First-principles data

Within vdW-DF-cx, rhombohedral In₅Ga₃As₅Sb₃ [R3m, rhombohedral] is found to have a calculated band gap of 0.00 eV.

Within HSE06, triclinic CuGaCl₃Br [P1, triclinic] is found to have a calculated band gap of 3.76 eV.

TaMnNiRh [I-4m2] (-0.75% uniaxial strain along [001]) was studied in PBEsol+DMFT, where its calculated band gap equals 0.00 eV.

C4H6O4 [P21/c] was studied in HSE06+D3(BJ), where its calculated band gap equals 5.29 eV.

Within HSE06, monoclinic La₂TaNbO₈ [P2, monoclinic] (shear strain of +0.75% between the [100] and [010] directions) is found to have a calculated band gap of 5.15 eV.

Within HSE06, BaGa2Se4 [Cccm] is found to have a calculated band gap of 2.87 eV.

GeBi4Se7 [P-3m1] was studied in HSE06, where its calculated band gap equals 0.85 eV.

tetragonal La₂NP [P4/nmm, tetragonal] was studied in r²SCAN (remark: doubtful: the gap is so narrow that the bands may be crossed or inverted), where its calculated band gap equals 0.08 eV.

Within HSEsol, La2InO2 [I4/mmm] is found to have a calculated band gap of 0.00 eV.

Within r²SCAN, triclinic C₆H₆N₄O₂ [P1̄, triclinic] (+1.5% biaxial strain parallel to (001)) is found to have a calculated band gap of 2.74 eV.

Within GW (G₀W₀@PBE), rhombohedral Ca₄MgTe₅ [R3̄m, rhombohedral] is found to have a calculated band gap of 2.68 eV.

Within HSEsol, orthorhombic CuSnO₂ [Imma, orthorhombic] (remark: not the ground state) is found to have a calculated band gap of 1.44 eV.

Within HSE06+D3, monoclinic C₁₄H₁₈Ag₂Cl₄N₂ [C2/m, monoclinic] is found to have a calculated band gap of 1.56 eV.

monoclinic ZrPtS₄ [P2/m, monoclinic] was studied in HSE06+D3, where its calculated band gap equals 1.46 eV.

Within PBEsol, orthorhombic Fe₁₄AlSn [Cmmm, orthorhombic] (+1% biaxial strain parallel to (010)) is found to have a calculated band gap of 0.00 eV.

Within HSE06+D3(BJ), triclinic C₅H₄N₂O₃S₂ [P1̄, triclinic] (pressurized to 0.5 GPa) is found to have a calculated band gap of 3.05 eV.

Within r2SCANh, YGG (Y₃Ga₅O₁₂) is found to have a calculated band gap of 5.22 eV. Measurements on it find a band gap of 6.6 eV (garnet, 298 K).

cubic Pd₇Cd [Fm3̄m, cubic] (-1.2% biaxial strain parallel to (110)) was studied in HISS, where its calculated band gap equals 0.00 eV.

monoclinic YCuS₂ [C2/m, monoclinic] (same cell size and shape as YCuSe₂) was studied in r²SCAN, where its calculated band gap equals 1.86 eV.

TlSe-type InGaTe2 [I4/mcm] (+3% uniaxial strain along [100], other dimensions held) was studied in PBEsol, where its calculated band gap equals 0.00 eV.

Within WC, rhombohedral graphite (C) (uniaxial strain ε = +2% along [0001]) is found to have a calculated band gap of 0.00 eV. When unstrained C (diamond, Fd-3m) is measured, the band gap is 5.45 eV (298 K).

Within r²SCAN, tetragonal Ti₂Fe₂Ir₂SnAl [P4̄m2, tetragonal] (uniaxial strain ε = -1% along [110]) is found to have a calculated band gap of 0.00 eV.

CaTl2I4 [C2/m] was studied in HSEsol, where its calculated band gap equals 3.58 eV.

trigonal BaMoAsO₆ [P312, trigonal] was studied in OFR2, where its calculated band gap equals 0.00 eV.

Within r2SCAN+D3(BJ), triclinic C₈H₁₂P₄ [P1̄, triclinic] (pressurized to 3 GPa) is found to have a calculated band gap of 1.98 eV.

rhombohedral Ga₆AlP₆Sb [R3m, rhombohedral] was studied in HSE06, where its calculated band gap equals 0.66 eV.

Within PBEsol, C15b MgCu₄Sn (uniaxial strain ε = -1.5% along [001]) is found to have a calculated band gap of 0.00 eV.

Within PBEsol, monoclinic FeNi₂Se₄ [C2/m, monoclinic] (↑↑↓ spin order) is found to have a calculated band gap of 0.00 eV. In experiments on FeNi2Se4 (C2/m), the band gap is 0 eV (metallic, no gap).

monoclinic In₂TaNbO₈ [P2, monoclinic] was studied in DD-RSH-CAM, where its calculated band gap equals 5.94 eV.

trigonal Hf₄ZrS₉Te [P3m1, trigonal] (+1% biaxial strain parallel to (0001)) was studied in HSE06+D3(BJ), where its calculated band gap equals 0.00 eV.

Within HSE06, litharge (PbO) (uniaxial strain ε = +1% along [110]) is found to have a calculated band gap of 1.95 eV. When unstrained PbO (litharge (α, tetragonal), P4/nmm) is measured, the band gap is 1.9 eV.

monoclinic PdGeS₂Se [C2/m, monoclinic] (+0.75% biaxial strain parallel to (010)) was studied in r2SCAN+rVV10, where its calculated band gap equals 1.26 eV.